TM run on rock-salt ZnS finished: theoretical band gap = 0.00 eV [experiment: ZnS (cubic, F-43m): band gap = 3.8 eV (single crystal)]
r2SCAN+rVV10 run on YbFe₂Ge₂ (I4/mmm, no. 139), ferromagnetic order finished: theoretical band gap = 0.00 eV [experiment: YbFe2Ge2 (I4/mmm): band gap = 0 eV (a metal, no gap)]
HSE06+D3 run on beta-GaSe, uniaxial strain ∥ [0001]: +0.5% finished: theoretical band gap = 1.96 eV [experiment: unstrained GaSe (P63/mmc): band gap = 2.0 eV]
LAK run on Ba2BO3Br (P321) finished: volume = 25.1 Å³/atom
HSE06 run on PbBeZn2Se4 (P3m1) finished: volume = 24.6 Å³/atom
GGA-PBEsol run on BaScSnF (P4/nmm) finished: elastic constant C33 = 42.71 GPa, elastic constant C44 = 23.99 GPa, Poisson's ratio (Hill average) = 0.281, longitudinal speed of sound in a polycrystal = 3.687 km/s, transverse speed of sound in a polycrystal = 2.035 km/s, elastic Debye temperature = 225.8 K
r²SCAN run on TaNi₂ (Fd-3m, no. 227) finished: bulk modulus = 246 GPa
GGA-PBEsol run on Cu2HgAl2S5 (Cm) finished: hole mass (harmonic mean over directions) = 0.454 m_e
r²SCAN run on Cu₂SiSe₃ (P2₁/c, no. 14), -0.75% equibiaxial strain in (001) finished: electron effective mass = 0.17 m_e
HSE06 run on TiNbGaC (P-6m2, no. 187) (remark: without LO-TO splitting) finished: highest zone-center phonon = 668 cm-1
PET-OMAD-S (machine-learned potential) run on CsGeBiCl₆ (P312, no. 149), same cell size and shape as CsGeBiBr₆ finished: elastic constant C44 = 1.52 GPa, Poisson's ratio (Hill average) = 0.352, longitudinal speed of sound in a polycrystal = 1.644 km/s, transverse speed of sound in a polycrystal = 0.785 km/s, elastic Debye temperature = 76.47 K
LDA run on CuInSn₂O₆ (R3, no. 146) finished: theoretical band gap = 0.00 eV
GGA-PBEsol run on ScPtCuTl (F-43m, no. 216) finished: density of states within about 0.2 eV of the Fermi level = 0.509 states/eV per atom, mean Fermi velocity = 5.740 10⁵ m/s
DD-PBE0 run on C6H8N8O8 (C2/m), at 3 GPa finished: theoretical band gap = 2.29 eV
LDA run on Pb5SSe4 (I4/m) (remark: doubtful: the gap is so narrow that the bands may be inverted) finished: hole mass (harmonic mean over directions) = 0.090 m_e
GGA-PBEsol run on MgZn₃Se₄ (P-4m2, no. 115), same cell size and shape as CdZn₃Se₄ finished: theoretical band gap = 1.40 eV
LDA run on S (Pnnm, no. 58), under 6 GPa pressure finished: theoretical band gap = 1.10 eV [experiment: S (Fddd) at ambient pressure: band gap = 2.65 eV (direct)]
HSE06+D3 run on C₈H₆Se₂ (P2₁/c, no. 14), under 3 GPa pressure finished: volume = 10.5 Å³/atom
MS-PBEl run on SnPt2S4Se2 (P3m1) (remark: doubtful: it includes the strain energy of another functional's geometry) finished: formation energy = -0.28 eV/atom
r²SCAN run on Rb2LaBiS4 (P2/m) finished: hole mass (harmonic mean over directions) = 0.719 m_e
GGA-PBEsol run on Mn₂Co₃Au₃ (Pmmm, no. 47) finished: formation energy = 0.13 eV/atom
HSE06 run on Ga₄SbAs₃ (P6₃mc, no. 186) finished: volume = 24.3 Å³/atom
GGA-PBEsol run on Mn₄FeNi₃ (Pmmm, no. 47), +2% [010] uniaxial strain, lateral dimensions fixed finished: magnetic moment = 2.08 μB/atom
PBEsol+DMFT run on Ni₅GaAs (P4/mmm, no. 123) finished: largest lasting moment of a d shell in the paramagnet = 0.049 μB, largest instantaneous moment of a d shell = 1.000 μB, mass enhancement of the quasiparticles = 1.365